{"formula": "Ba7Co2Ta3Nb2O21", "sg": "R-3m", "xc": "r²SCAN", "B_0 [GPa]": 150}
{"formula": "LiMg7Te7Cl", "sg": "P-4", "xc": "r²SCAN+rVV10", "B_0 [GPa]": 25}
{"formula": "AcNbO4", "sg": "I4_1/a", "xc": "r²SCAN+rVV10", "B_0 [GPa]": 113}
{"formula": "HfPt2", "sg": "I4/mmm", "xc": "r²SCAN", "B_0 [GPa]": 209}
{"formula": "α-manganese arsenide", "xc": "r²SCAN", "B_0 [GPa]": 69, "experiment": "bulk modulus = 28.8 GPa (single crystal, Reuss value from compliances measured by Dörfler and Bärner)"}
{"formula": "AlTiO3", "sg": "R-3", "xc": "r²SCAN", "B_0 [GPa]": 237}
{"formula": "Nd2TbTaN4", "sg": "C2/c", "xc": "PBEsol", "B_0 [GPa]": 188}
{"formula": "calcium metagermanate", "sg": "C2/c", "xc": "r²SCAN", "B_0 [GPa]": 95, "experiment": "CaGeO3 (orthorhombic perovskite, Pnma): bulk modulus = 194 GPa (single crystal, high-pressure single-crystal X-ray diffraction)"}
{"formula": "IrGe4", "sg": "P3_121", "xc": "r²SCAN", "B_0 [GPa]": 123}
{"formula": "Ti2TaMoC4", "sg": "I-4m2", "xc": "r²SCAN", "B_0 [GPa]": 307}
{"formula": "scandium monogermanide", "sg": "Cmcm", "xc": "r²SCAN", "B_0 [GPa]": 79}
{"formula": "La3MoN5", "sg": "I4/mcm", "xc": "r²SCAN", "B_0 [GPa]": 129}
{"formula": "KBiTe2", "sg": "Fd-3m", "xc": "r²SCAN", "B_0 [GPa]": 30}
{"formula": "In2ThSe3", "sg": "C2/m", "xc": "r²SCAN+rVV10", "B_0 [GPa]": 34}
{"formula": "CsY3Sc2Zr3N9", "sg": "P3m1", "xc": "r²SCAN+rVV10", "B_0 [GPa]": 170}
{"formula": "Nb3MoInB4", "sg": "Immm", "xc": "r²SCAN+rVV10", "B_0 [GPa]": 202}
{"formula": "RuPdAlSi", "sg": "P4/mmm", "xc": "r²SCAN", "B_0 [GPa]": 167}
{"formula": "GdAg8Ga7O8S8", "sg": "P1", "xc": "r²SCAN", "B_0 [GPa]": 51}
{"formula": "NaSr2IrO6", "sg": "P2_1/c", "xc": "r²SCAN", "B_0 [GPa]": 86}
{"formula": "Mg3Mo2O9", "sg": "Pnma", "xc": "r²SCAN", "B_0 [GPa]": 58}
{"formula": "clinopyroxene zinc metasilicate", "xc": "r²SCAN", "B_0 [GPa]": 87, "experiment": "bulk modulus = 75 GPa (clinopyroxene HT-C2/c)"}
{"formula": "KBa2IrO6", "sg": "P2_1/c", "xc": "r²SCAN+rVV10", "B_0 [GPa]": 79}
{"formula": "10H-silicon carbide", "sg": "P3m1", "xc": "r²SCAN+rVV10", "B_0 [GPa]": 230, "experiment": "SiC (β (cubic), F-43m): bulk modulus = 224 GPa"}
{"formula": "RuPt2Au2", "sg": "R-3m", "xc": "r²SCAN", "B_0 [GPa]": 212}
{"formula": "B5C2N5", "sg": "Pmma", "xc": "r²SCAN", "B_0 [GPa]": 131}
{"formula": "Zr4In2GaN2", "sg": "P3m1", "xc": "r²SCAN", "B_0 [GPa]": 129}
{"formula": "K2Ni9In2Sn5", "sg": "P-3m1", "xc": "r²SCAN+rVV10", "B_0 [GPa]": 54}
{"formula": "K2BiSbTe4", "sg": "R-3m", "xc": "r²SCAN+rVV10", "B_0 [GPa]": 30}
{"formula": "Ti5TaAlSnO", "sg": "Pmn2_1", "xc": "r²SCAN", "B_0 [GPa]": 148}
{"formula": "Tl7ReP8O16F16", "sg": "C2/m", "xc": "r²SCAN+rVV10", "B_0 [GPa]": 23}
{"formula": "CsRh8Zn2Ga2As3", "sg": "P4/mmm", "xc": "r²SCAN", "B_0 [GPa]": 86}
{"formula": "Li5SbTe", "sg": "P4/mmm", "xc": "r²SCAN+rVV10", "B_0 [GPa]": 31}